DFT results

Ga1 Ge1 Hg1 Li2 Sb1 (P3m1) by r²SCAN+D4 => atomic volume 20.5 Å³/atom
Zn2GaO3(NO3) (Pbca) by r²SCAN+rVV10 => atomic volume 11.7 Å³/atom
CuSiO (C2) by r²SCAN => atomic volume 13.9 Å³/atom
FeCo2Ni intermetallic (P-3m1) by r²SCAN => atomic volume 11.1 Å³/atom
Cu4CrSe5 (copper chromium selenide) (P-3m1) by r²SCAN+rVV10 => atomic volume 19.5 Å³/atom
TiMn2 intermetallic (I4/mmm), without spin polarization by r²SCAN => atomic volume 12.1 Å³/atom [experiment: TiMn2 (P63/mmc): volume = 13.27 Å³/atom (diffraction)]
Ca1 F1 Ir1 O3 (Pca21) by r²SCAN => atomic volume 12.3 Å³/atom
SrScZrAs3 (strontium scandium zirconium arsenide) (P21/m) by SCAN => atomic volume 23.4 Å³/atom
Nb6WBi (P4/nmm) by r²SCAN => atomic volume 19.4 Å³/atom
CoSnWO6 (cobalt tin tungsten oxide) (P2/c) by r²SCAN+U+rVV10 => atomic volume 11.2 Å³/atom
radium diiodide (Fm-3m) by r²SCAN => atomic volume 51.2 Å³/atom
ZnHfN2 (I-42d), no spin by r²SCAN => atomic volume 13.4 Å³/atom
Zn3N2 (Ia-3), no spin by r²SCAN => atomic volume 11.5 Å³/atom
Mo3Ag2Si5 (molybdenum silver silicide) (Pmmn) by r²SCAN => atomic volume 14.5 Å³/atom
silver gallium disulfide (P2/m) by r²SCAN => atomic volume 22.0 Å³/atom [experiment: AgGaS2 (I-42d): volume = 21.30 Å³/atom (diffraction)]
BaTi2PdAs4 (barium titanium palladium arsenide) (P-1) by r²SCAN => atomic volume 21.5 Å³/atom
LaMnSbTe (P4/nmm) by r²SCAN+rVV10 => atomic volume 33.4 Å³/atom
Ba3ZrO5 (C2/m) by r²SCAN => atomic volume 18.0 Å³/atom
Ru3AlSb4 (ruthenium aluminum antimonide) (Cmc21) by r²SCAN+rVV10 => atomic volume 19.1 Å³/atom
Y2Ti2Si3 (yttrium titanium silicide) (R-3m) by r²SCAN => atomic volume 21.7 Å³/atom
Sc2Pd3PtGa2 intermetallic (Pmc21) by r²SCAN => atomic volume 17.0 Å³/atom
Mn2Fe4O9 (manganese iron oxide) (C2/c) by r²SCAN+U => atomic volume 10.2 Å³/atom
Ag2ZnSnS3 (P21) by r²SCAN+rVV10 => atomic volume 21.0 Å³/atom
In2AlN2 (I-4m2) by r²SCAN => atomic volume 15.2 Å³/atom